Calculated properties

[PET-OMAD-S (machine-learned potential)] ZnPd3Y2Si4 (P-4m2, no. 115): C44 = 51.75 GPa, isotropic Poisson ratio (VRH) = 0.357, polycrystalline longitudinal sound velocity = 5.173 km s⁻¹, polycrystalline transverse sound velocity = 2.441 km s⁻¹, Debye characteristic temperature from elastic data = 319.5 K
[PBEsol] Sc2Na2As2O (I4/mmm, no. 139), +2.4% uniaxial strain along [001]: V/N = 20.0 Å³ per atom
[HSE06] GaIn3PAs3 (Cm, no. 8), +2% biaxial strain in the (001) plane, other dimensions held: calculated minimum direct band gap = 0.369 eV
[r2SCAN] VPd6Au2 (C2/m): V/N = 15.4 Å³ per atom
[LDA] zinc selenide (ZnSe) (R3m, no. 160): V/N = 21.7 Å³ per atom; vs experimental value: ZnSe (F-43m): volume = 22.55 Å³/atom (diffraction)
[TASK] Y6WS12 (R-3), -2.4% biaxial strain in the (0001) plane: directional harmonic mean hole mass ⟨1/mh*⟩⁻¹ = 0.681 m_0
[WC] InAuSb (F-43m): formation energy per atom = -0.09 eV atom⁻¹
[r2SCAN+rVV10] Ti3NbSe8 (P-3m1): average DOS within approximately ±0.4 eV of the Fermi level = 0.385 states/eV per atom
[SCAN] Mn6BSi2 (P-62m, no. 189), no spin: average DOS within approximately ±0.2 eV of the Fermi level = 1.448 states/eV per atom, ΔE vs. FM start = 483.0 meV per Mn atom
[HSE06+D3] C17H22B10 (P-1, no. 2), at 2 GPa: calculated minimum direct band gap = 2.729 eV, directional harmonic mean hole mass ⟨1/mh*⟩⁻¹ = 3.047 m_0
[r2SCAN+rVV10+SOC] Ta4Zr4TeSe3 (I4mm, no. 107): formation energy per atom = -0.84 eV atom⁻¹
[r2SCAN+D3(BJ)] zirconium molybdate (ZrMo2O8) (P-3m1, no. 164), +1% uniaxial strain along [1-100] (remark: doubtful: it relaxed to a cell whose proportions differ from the given one's by over 8%): calculated minimum direct band gap = 3.598 eV
[PET-MAD-S 1.6 (machine-learned potential)] Zn5Cd3Te8 (R3m, no. 160): formation energy per atom = -0.57 eV atom⁻¹
[PET-OMAD-S (machine-learned potential)] BaCa3Mg4Sb4H4 (I4mm): min. optical phonon freq. at Γ (imag. as negative) = 67.08 1/cm
[r2SCAN] C18H14N2O2S2 (P21/c): calculated energy band gap = 2.13 eV; vs experimental value: optical gap = 2.46 eV (diffuse reflectance)
[PET-OMAD-S (machine-learned potential)] Ga4InPAs4 (R3m, no. 160): formation energy per atom = -0.28 eV atom⁻¹
[PBEsol] NiAg6Al (P4/mmm): C33 = 156.0 GPa, C44 = 57.11 GPa, isotropic Poisson ratio (VRH) = 0.372
[HSE06] chalcopyrite magnesium silicon phosphide: calculated minimum direct band gap = 2.006 eV, directional harmonic mean hole mass ⟨1/mh*⟩⁻¹ = 0.356 m_0, median optical excitation energy = 5.628 eV; vs experimental value: band gap = 2.34 eV (chalcopyrite, UV-vis-NIR transmittance)
[rVV10] C2H6Se6 (P2_1/c, no. 14), at 2 GPa (remark: doubtful: the gap is so narrow that the bands may be crossed or inverted): calculated minimum direct band gap = 0.105 eV
[PBEsol] Pb3SnZn2Rh8Fe2 (I4/mmm, no. 139): V/N = 15.3 Å³ per atom
[PBEsol] CaSr2B6O12 (R-3, no. 148), on the lattice of Ba2CaB6O12: CBM effective mass = 0.55 m_0
[PET-OMAD-S+D3(BJ) (machine-learned potential)] La2GeBr2 (P-3m1, no. 164) (remark: doubtful: it relaxed to a cell whose proportions differ from the given one's by over 8%; without LO-TO splitting): highest optical phonon frequency at Γ = 163 1/cm
[r2SCAN] RbK3Cl8F4 (I4/mmm, no. 139): CBM effective mass = 0.56 m_0
[PET-OMat-S (machine-learned potential)] Ni3Mg2As (R-3m, no. 166): formation energy per atom = -0.38 eV atom⁻¹
[PBEsol] Ca2AlCrF10 (P-1): V/N = 13.5 Å³ per atom
[r2SCAN] NaBCl4 (Cmcm): calculated energy band gap = 6.35 eV
[r2SCAN] InGaMgS4 (R3m): formation energy per atom = -0.96 eV atom⁻¹
[AM05] Sn6N6TeS2 (P-31m, no. 162): average DOS within approximately ±0.4 eV of the Fermi level = 0.240 states/eV per atom
[MACE-MPA-0 (machine-learned potential)] InHfLu (P4/nmm, no. 129): polycrystalline shear modulus in the Voigt-Reuss-Hill approximation = 32.28 GPa, polycrystalline Young's modulus (Hill) = 85.67 GPa, C11 = 113.6 GPa, C12 = 69.22 GPa, C13 = 54.19 GPa, C33 = 163.9 GPa
[r2SCAN+D3(BJ)] WSSe (P-6m2, no. 187), -1% biaxial strain in the (0001) plane: CBM effective mass = 0.43 m_0
[MACE-MPA-0 (machine-learned potential)] Cd2SrBa (R3m, no. 160): incompressibility = 15 GPa
[r2SCAN] Ga4Co2Fe (I4/mmm, no. 139), +1.2% biaxial strain in the (001) plane (remark: doubtful): average DOS within approximately ±0.2 eV of the Fermi level = 0.297 states/eV per atom, degree of spin polarisation around EF = -62.81 %, largest on-site spin moment = 1.829 Bohr magnetons